Computed values

Cd1 Co7 O8 (Cm) / r2SCAN meta-GGA / largest single-site spin moment (m_max) 2.570 Bohr magnetons
Fe1 La1 O6 Sb2 (R3), pressure: 2.5 GPa / DFT (PBE) / largest single-site spin moment (m_max) 4.098 Bohr magnetons
Fe1 La1 O3 (R3m) / PBE+U / largest single-site spin moment (m_max) 4.114 Bohr magnetons [measured: Fe1 La1 O3 (orthorhombic perovskite, Pnma): ordered moment = 4.6 μB (for Fe)]
Cs2 Fe2 O3 (I2_13) / PBE+U / largest single-site spin moment (m_max) 3.640 Bohr magnetons
Ag1 F4 Fe1 (P2_1/c) / r2SCAN meta-GGA / largest single-site spin moment (m_max) 4.240 Bohr magnetons
Al1 Ba2 O6 Os1 (Fm-3m) / TPSS (remark: not the ground state) / largest single-site spin moment (m_max) 1.909 Bohr magnetons
La2NiO4 (Fmmm) / DFT-LDA / largest single-site spin moment (m_max) 1.169 Bohr magnetons [measured: La2NiO4 (P42/ncm): ordered moment = 1.7 μB (for Ni, roughly)]
Li1 O6 V2 Zn1 (R3) / PBE+U / largest single-site spin moment (m_max) 0.970 Bohr magnetons
Be3 F9 Fe1 Na1 (P-6c2) / PBE+U / largest single-site spin moment (m_max) 3.800 Bohr magnetons
CdCl2-type NiCl2, under biaxial strain of +1% in the (0001) plane / rev-vdW-DF2 / largest single-site spin moment (m_max) 1.426 Bohr magnetons / E(ε) − E(0) 1.105 meV per atom / average of the two in-plane principal stresses (tension taken as positive) 1.173 GPa [measured: unstrained NiCl2 (CdCl2 type, R-3m): ordered moment = 2.11 μB (for Ni)]
Gd2 Se4 Sr1 (I-42d) / PBE+U / largest single-site spin moment (m_max) 6.880 Bohr magnetons
Cr6 Na6 Ni1 O14 (R-3) / PBE+U / largest single-site spin moment (m_max) 2.820 Bohr magnetons
Cr2 O4 Zn1 (Fd-3m), under biaxial strain of -2.4% in the (001) plane / DFT (PBEsol) (remark: not the ground state) / largest single-site spin moment (m_max) 2.373 Bohr magnetons / E(ε) − E(0) 9.694 meV per atom / average of the two in-plane principal stresses (tension taken as positive) -6.465 GPa
K1 O6 Ta1 Ti2 (P4mm) / HSEsol (remark: not the ground state) / largest single-site spin moment (m_max) 1.193 Bohr magnetons
Cr3 Fe1 Na4 O8 (C2) / r2SCAN meta-GGA / largest single-site spin moment (m_max) 4.110 Bohr magnetons
Cu2 F4 Ni1 (Imma) / PBE+U / largest single-site spin moment (m_max) 1.830 Bohr magnetons
tavorite LiHFePO5, ferromagnetic configuration / DFT (PBEsol) / largest single-site spin moment (m_max) 3.862 Bohr magnetons
Cd1 Fe1 O4 Sr2 (I4/mmm) / BLYP / largest single-site spin moment (m_max) 2.563 Bohr magnetons
Cs1 F10 In1 Mn2 (Pmma) / PBE+U / largest single-site spin moment (m_max) 3.970 Bohr magnetons
Co1 Ge1 Ru1 Si1 (P2_1) / DFT (PBE) / largest single-site spin moment (m_max) 0.812 Bohr magnetons
Hf2 S8 V1 Zr1 (P-3m1) / HSE06 hybrid DFT / largest single-site spin moment (m_max) 1.088 Bohr magnetons
Bi2 Fe1 La1 O6 (R3), pressure: 15 GPa / r2SCAN meta-GGA / largest single-site spin moment (m_max) 4.054 Bohr magnetons
Cs1 Fe2 O18 P6 (Cm) / PBE+U / largest single-site spin moment (m_max) 4.130 Bohr magnetons
Co6 In1 O8 (I4/mmm) / PBE+U / largest single-site spin moment (m_max) 2.620 Bohr magnetons
Ba2MnMoO6 (Fm-3m), +4.5% biaxial strain in the (001) plane / rSCAN / largest single-site spin moment (m_max) 4.115 Bohr magnetons [measured: unstrained Ba2MnMoO6 (cubic rock-salt-ordered double perovskite, Fm-3m): ordered moment = 4.04 μB (powder, for Mn, neutron diffraction)]
CoAuIn2 (Cmmm) / r2SCAN+rVV10 (remark: doubtful) / largest single-site spin moment (m_max) 1.720 Bohr magnetons
Mn1 O4 Se1 (Cmcm), ferromagnetic configuration / WC / largest single-site spin moment (m_max) 4.386 Bohr magnetons [measured: Mn1 O4 Se1 (α, NiSO4 type, Cmcm): ordered moment = 4.76 μB (for Mn, 5 K, neutron diffraction)]
Mn4 O5 Pt1 (P2/m) / r2SCAN meta-GGA / largest single-site spin moment (m_max) 4.410 Bohr magnetons
corundum V2O3 (R-3c), under biaxial strain of -1% in the (10-10) plane / DFT (PBEsol) / largest single-site spin moment (m_max) 1.010 Bohr magnetons / E(ε) − E(0) 2.582 meV per atom / average of the two in-plane principal stresses (tension taken as positive) -3.992 GPa [measured: unstrained V2O3 (R-3c): ordered moment = 1.2 μB (for V)]
Cr2 O3 S3 (Cmm2) / PBE+D3(BJ) / largest single-site spin moment (m_max) 1.494 Bohr magnetons
Co1 F3 Na1 (Cmcm) / PBE+U / largest single-site spin moment (m_max) 2.708 Bohr magnetons [measured: Co1 F3 Na1 (Pnma): ordered moment = 2.89 μB (for Co, 4 K, powder neutron diffraction)]
ordered MnSe0.5Te0.5 (P-6m2), (11-20) plane strained biaxially by +1%, remaining dimensions unchanged / DFT-LDA / largest single-site spin moment (m_max) 4.200 Bohr magnetons / E(ε) − E(0) 1.713 meV per atom / average of the two in-plane principal stresses (tension taken as positive) 1.468 GPa